{"formula": "Ba5 In4 S7 Te4", "sg": "Imm2, #44", "xc": "BLYP", "a-axis length [angstrom]": 4.503, "b-axis lattice constant [angstrom]": 40.949, "unit-cell parameter c [angstrom]": 7.664, "experiment": "a = 4.376, b = 39.11, c = 7.345 Å (293 K, diffraction, on the paper's own axes)"}
{"formula": "monazite-type LaVO4", "xc": "r2SCAN+rVV10", "a-axis length [angstrom]": 6.701, "b-axis lattice constant [angstrom]": 7.259, "unit-cell parameter c [angstrom]": 8.369, "β [degrees]": 125.87, "experiment": "b = 7.283 Å (powder XRD at ambient pressure, on the paper's own axes)"}
{"formula": "β-RuP4", "xc": "optB86b-vdW", "a-axis length [angstrom]": 4.736, "b-axis lattice constant [angstrom]": 7.176, "unit-cell parameter c [angstrom]": 7.560, "unit cell angle ∠(b, c) [degrees]": 111.10, "β [degrees]": 90.39, "angle between the a and b axes [degrees]": 100.49, "experiment": "a = 4.713 Å (diffraction, on the paper's own axes)"}
{"formula": "Rh2 Y1", "sg": "Fd-3m, #227", "xc": "optB86b-vdW", "a-axis length [angstrom]": 7.488, "experiment": "a = 7.488 Å (C15 Cu2Mg type)"}
{"formula": "monoclinic Cu2GeS3", "xc": "PBE+D3", "a-axis length [angstrom]": 6.403, "b-axis lattice constant [angstrom]": 11.167, "unit-cell parameter c [angstrom]": 6.434, "β [degrees]": 109.16, "experiment": "a = 5.3 Å (on the paper's own axes)"}
{"formula": "löllingite-type RuAs2", "xc": "revTPSS", "a-axis length [angstrom]": 5.434, "b-axis lattice constant [angstrom]": 6.187, "unit-cell parameter c [angstrom]": 2.958, "experiment": "a = 5.41, b = 6.17 Å (on the paper's own axes)"}
{"formula": "filled skutterudite PrFe4P12", "xc": "r2SCAN0", "a-axis length [angstrom]": 7.754, "experiment": "a = 7.815 Å (X-ray diffraction)"}
{"formula": "rock-salt LaN", "xc": "B3LYP", "a-axis length [angstrom]": 5.344, "experiment": "a = 5.301 Å (diffraction)"}
{"formula": "α-BeH2", "xc": "r2SCAN0", "a-axis length [angstrom]": 4.098, "b-axis lattice constant [angstrom]": 8.938, "unit-cell parameter c [angstrom]": 7.624, "experiment": "a = 4.16, b = 9.082, c = 7.707 Å (diffraction, on the paper's own axes)"}
{"formula": "brannerite-type MgV2O6", "sg": "C2/m, #12", "xc": "r²SCAN", "a-axis length [angstrom]": 9.322, "b-axis lattice constant [angstrom]": 3.459, "unit-cell parameter c [angstrom]": 6.748, "β [degrees]": 112.44, "experiment": "a = 9.296, b = 3.5, c = 6.741 Å (monoclinic brannerite-type, powder XRD, on the paper's own axes)"}
{"formula": "L12 Fe3Pt", "sg": "Pm-3m, #221", "xc": "PBE0", "a-axis length [angstrom]": 3.777, "experiment": "a = 3.727 Å"}
{"formula": "V6O13", "sg": "C2/m", "xc": "optB86b-vdW", "a-axis length [angstrom]": 11.861, "b-axis lattice constant [angstrom]": 3.673, "unit-cell parameter c [angstrom]": 10.121, "β [degrees]": 100.73, "experiment": "a = 11.922, b = 3.68, c = 10.138 Å (on the paper's own axes)"}
{"formula": "eta-AuSn4", "sg": "Ccce, #68", "xc": "B3LYP", "a-axis length [angstrom]": 6.814, "b-axis lattice constant [angstrom]": 12.135, "unit-cell parameter c [angstrom]": 6.675, "experiment": "a = 6.547, b = 11.757, c = 6.496 Å (X-ray diffraction, on the paper's own axes)"}
{"formula": "Cl3 Er1", "sg": "C2/m, #12", "xc": "BEEF-vdW", "a-axis length [angstrom]": 6.892, "b-axis lattice constant [angstrom]": 11.896, "unit-cell parameter c [angstrom]": 6.643, "β [degrees]": 110.31}
{"formula": "Cl4 Ta1", "sg": "C2/m, #12", "xc": "MS2", "a-axis length [angstrom]": 12.613, "b-axis lattice constant [angstrom]": 6.755, "unit-cell parameter c [angstrom]": 8.530, "β [degrees]": 130.82, "experiment": "a = 11.898, b = 6.775, c = 8.145 Å (diffraction cell quoted from ICSD 402406, on the paper's own axes)"}
{"formula": "alpha-MnMoO4", "sg": "C2/m, #12", "xc": "r2SCAN+rVV10", "a-axis length [angstrom]": 10.438, "b-axis lattice constant [angstrom]": 9.420, "unit-cell parameter c [angstrom]": 7.122, "β [degrees]": 107.04, "experiment": "a = 10.469, b = 9.516, c = 7.143 Å (single crystal, single-crystal X-ray diffraction, on the paper's own axes)"}
{"formula": "As1 K3 Nb2 Se11", "sg": "Cc, #9", "xc": "r2SCANh", "a-axis length [angstrom]": 15.061, "b-axis lattice constant [angstrom]": 13.175, "unit-cell parameter c [angstrom]": 10.051, "β [degrees]": 100.12}
{"formula": "strontianite (SrCO3)", "sg": "Pnma", "xc": "revTPSS", "a-axis length [angstrom]": 6.030, "b-axis lattice constant [angstrom]": 5.125, "unit-cell parameter c [angstrom]": 8.458, "experiment": "a = 5.11 Å (oP20, on the paper's own axes)"}
{"formula": "LiSn2As2", "sg": "R-3m", "xc": "r2SCANh", "a-axis length [angstrom]": 3.974, "unit-cell parameter c [angstrom]": 26.144}
{"formula": "Na2CdGe2Se6", "sg": "Cc", "xc": "vdW-DF3-opt2", "a-axis length [angstrom]": 7.549, "b-axis lattice constant [angstrom]": 13.267, "unit-cell parameter c [angstrom]": 12.143, "β [degrees]": 98.25}
{"formula": "MgAgAs-type HfNiSn", "xc": "vdW-DF3-opt2", "a-axis length [angstrom]": 6.070, "experiment": "a = 6.084 Å (diffraction)"}
{"formula": "cubic ZnTe", "xc": "r²SCAN", "a-axis length [angstrom]": 6.118, "experiment": "a = 6.101 Å (zincblende, 298 K)"}
{"formula": "In4 Te3", "sg": "Pnnm, #58", "xc": "r2SCAN+D4", "a-axis length [angstrom]": 12.884, "b-axis lattice constant [angstrom]": 15.871, "unit-cell parameter c [angstrom]": 4.452, "experiment": "a = 12.749 Å (single crystal, single-crystal X-ray diffraction, on the paper's own axes)"}
{"formula": "D023 HfAl3", "sg": "I4/mmm, #139", "xc": "r2SCAN+rVV10", "a-axis length [angstrom]": 3.968, "unit-cell parameter c [angstrom]": 17.041, "experiment": "a = 3.99, c = 17.15 Å (X-ray diffraction)"}